According to rSCAN, a P_{C} center (site 2 of 4) in C₈Si₇Sn [Fmm2, #42] (x_P = 6.25%) has a computed widest gap near the Fermi level of 1.247 eV and a computed gap between filled and empty levels of 0.000 eV.

According to DFT-LDA, YAgTeS [Cmm2] has a computed band gap of 0.34 eV.

According to AM05, a neutral Pt_{As} center in AsCaPt [P-6m2, #187] (supercell size: 24 atoms) has a density of states within about 0.4 eV of the Fermi level of 0.495 states/eV per atom.

According to DFT-LDA, Ge₅S₂Se₂Te(11-20) surface [R3m, #160] (3.9 Å thin film) has a computed smallest direct gap of 1.009 eV.

At the r²SCAN level, a Rb_{Cs} center in Cl₂CsF₂K [I4mm, #107] (1-in-5 replacement) shows a substitution energy of -0.06 eV.

At the GGA-PBEsol level, a Cu_{Ni} center in AlNi₂Ti₂ [P4/mbm, #127] (1-in-12 replacement) shows a substitution energy of 0.65 eV.

According to WC, a S_{P} center in AlIn₃P₂Sb₂ [Amm2, #38] (x_S = 12.5%) has a computed gap between filled and empty levels of 0.000 eV.

At the GGA-PBEsol level, As₂Rh₂Sr [P2₁/c, #14] (remark: without LO-TO splitting) shows a highest zone-center phonon frequency of 269 cm⁻¹.

At the r²SCAN level, Ta3Pt [Pm-3n] shows a volume of 17.3 Å³ per atom.

At the r²SCAN level, MnW₄ [I4/m, #87] shows a net magnetic moment of 0.40 μB per atom.

At the r²SCAN level, Cl₂FrK(11-20) surface [R-3m, #166] (4.7 Å thin film) shows a surface energy of 0.18 J/m².

According to HSE, a (0001)-oriented film of MnNi₉Pt₂ (~12 Å thick ({111} of the parent cubic lattice), outermost Ni replaced by Fe) (remark: doubtful) has a work function of 5.01 eV.

According to r²SCAN, a neutral Mo-on-V antisite in VMo4Ge3 [C2/c] (32-atom cell, from the pure elements) has a formation energy of 0.57 eV.

At the GGA-PBEsol level, Ti4Nb4Mo4CoCu3 [P-43m] shows a net magnetic moment of 0.07 μB per atom.

According to SevenNet-l3i5 (machine-learned potential), AlO₃Si [P-31m, #162] has a volume of 11.3 Å³ per atom.

According to HSE03, a neutral Va_{Zr} center (next to 7 Cu) in CoCu₃Zr₄ [Pmm2, #25] (supercell size: 32 atoms) has a density of states within about 0.4 eV of the Fermi level of 0.780 states/eV per atom.

At the optB88-vdW level, HfSbSe4 [C2/m] (remark: without LO-TO splitting) shows a highest zone-center phonon frequency of 211 cm⁻¹.

At the SCAN level, a neutral Va_{Sn} center (site 2 of 3) in Ru₃ScSn₂ [P-3m1, #164] (supercell size: 36 atoms) (remark: doubtful) shows a density of states within about 0.4 eV of the Fermi level of 0.681 states/eV per atom.

According to rev-vdW-DF2, GeS₂ [P4₂/nmc, #137] has a computed widest gap near the Fermi level of 0.949 eV and a computed gap between filled and empty levels of 0.949 eV. Experiment gives GeS2 (phase not stated) a band gap of 3.4 eV.

At the HSE level, NiTa(001) surface [P4/nmm, #129] (11.5 Å thin film) shows a computed band gap of 0.00 eV.

According to revPBE0, a neutral Al vacancy (site 2 of 5) in InAl7N8 [Cm] (32-atom cell) has a computed gap between filled and empty levels of 2.107 eV, a net spin moment of the cell of 1 μB and a largest spin moment on one atom of 0.548 μB.

At the SOGGA level, the (11-20) surface of Zr4Sb2AsP [P-3m1] (9.6 Å film) (remark: doubtful: it includes the strain energy of another functional's geometry) shows a surface energy of 1.77 J/m².

At the r²SCAN level, In₃Pd₂PtTi₃ [P-62m, #189] shows a net magnetic moment of 0.25 μB per atom.

At the optPBE-vdW level, CaCo₉Mg₂ [R-3m, #166] shows a density of states within about 0.4 eV of the Fermi level of 1.230 states/eV per atom, a spin polarisation near the Fermi level of -63.54 % and a largest spin moment on one atom of 1.604 μB.

According to SevenNet-l3i5 (machine-learned potential), a neutral Ir interstitial in Ti2Ir2Au [P4/mbm] (30-atom cell, from the pure elements) has a formation energy of 2.27 eV.

At the r²SCAN+D3(BJ) level, a neutral Hf vacancy in Hf2Sn3S10 [P-3m1] (45-atom cell, from the pure elements) shows a formation energy of 7.92 eV.

According to HISS, a (001)-oriented film of GeIrSe (~14 Å thick, indexed on the ordered crystal's axes) has a work function of 4.84 eV.

According to HSE12s, a Ti_{V} center in O₇Sr₂V₂ [C2/m, #12] (1-in-6 replacement) has a computed widest gap near the Fermi level of 2.882 eV, a computed gap between filled and empty levels of 2.070 eV, a net spin moment of the cell of 1 μB and a largest spin moment on one atom of 0.510 μB. When undoped O7Sr2V2 (P-1) is measured, the band gap is 2.97 eV (powder, UV-visible absorption edge).

According to HSE, BiO₈SbV₂ [I-4, #82] has a volume of 12.3 Å³ per atom.

According to GGA-PBEsol, Cr₃Ge₂Mo₃ [R32, #155] has a formation energy of -0.15 eV per atom.

At the GGA-PBEsol level, CoPdScZn [F-43m, #216] shows a density of states within about 0.4 eV of the Fermi level of 0.519 states/eV per atom.

At the HSE level, O₆SnSrTe(11-20) surface [P312, #149] (10.7 Å thin film) shows an electron affinity of 4.38 eV.